First-principles data

The (010) surface of Li2GaAlO4 (C2/m) (4.3 Å film) was studied in GGA-PBE, where its surface energy equals 1.76 J/m2.
In the lab, MoS2 (2H monolayer, P63/mmc) shows an ionisation energy of 6.02 eV (monolayer, UPS). A two-dimensional crystal of 3R-MoS₂ (layer count 4) was studied in HSE06@PBE (remark: doubtful), where its ionization energy equals 5.23 eV.
Within rev-vdW-DF2, a two-dimensional crystal of PbGeCTe (P3m1) (layer number N = 1) is found to have a cleavage energy of 0.51 J/m2.
Within PBE0, ordered AlAs₀.₂₅P₀.₇₅ (P4̄3m) (remark: doubtful: it includes the strain energy of another functional's geometry) is found to have an energy of mixing from AlAs and AlP in the F-43m structure of 6.619 meV/atom.
Within GGA-PBEsol, Al2PSb (R3m) is found to have a lattice constant a of 4.101 Å, a lattice constant c of 20.22 Å, a density of 3.496 g/cm³, a mean distance to the nearest neighbour of 2.448 Å and a shortest distance between two atoms of 2.372 Å.
Within LAK, the (11-20) surface of Al2NP (P3m1) (3.5 Å film) is found to have an electron affinity of 2.93 eV.
Within PET-OMAD-S (machine-learned potential), SnSi4C5 (Cm) is found to have a volume of 11.3 Å³/atom.
A (100) film of K2Au3 (about 7 Å thick) was studied in r2SCAN+D4, where its work function equals 3.17 eV.